Calculated properties

| formula | space group | case | functional | result | experiment |
|---|---|---|---|---|---|
| monoclinic CaGe2O5 | - | (100)-plane biaxial strain: -2.4% | r2SCAN | V/N 11.0 Å^3/atom | unstrained CaGe2O5 (P1): volume = 11.28 Å³/atom (diffraction) |
| monoclinic Ti6C5S | C2/m, No. 12 | at 9 gigapascals | LDA | computed band gap 0.00 eV | - |
| tetragonal PtPdGeSi | P4mm, No. 99 | - | LDA | bulk modulus B 173 GPa | - |
| TaFe2Al | P4/mmm | - | PET-OMat-S (machine-learned potential) | softest optical mode frequency at q = 0 (negative if unstable) 145.1 1/cm | - |
| tetragonal intermetallic HfPdAg | I4mm, No. 107 | uniaxial strain ε = -1% along [110] | optPBE-vdW | V/N 17.9 Å^3/atom | - |
| cubic rubidium potassium zinc telluride (RbKZnTe) | F-43m, No. 216 | - | PBEsol | average electron effective mass 0.38 mₑ | - |
| Li2ThBi2 | P-3m1 | at 3 GPa | r2SCAN+rVV10 | harmonic mean of the directional hole effective masses 0.275 mₑ | - |
| tetragonal hafnium vanadium nitride (HfV2N) | P4/nmm, No. 129 | - | r2SCAN | V/N 12.7 Å^3/atom | - |